{"formula": "ordered HgS0.8Se0.2", "sg": "No. 160", "xc": "Stillinger-Weber (force field)", "volume per atom [A^3/atom]": 25.7}
{"formula": "potassium hexabromoselenate", "sg": "No. 225", "case": "+1% uniaxial strain along [111]", "measured": "unstrained K2SeBr6 (Fm-3m): volume 30.91 Å³/atom (diffraction)", "xc": "PBE", "volume per atom [A^3/atom]": 33.9}
{"formula": "NbAg", "sg": "No. 129", "case": "-1% biaxial strain in the (001) plane", "xc": "r2SCAN", "volume per atom [A^3/atom]": 17.7}
{"formula": "ordered Sn0.5Ge0.5Se", "sg": "No. 123", "xc": "PBEsol", "volume per atom [A^3/atom]": 23.9}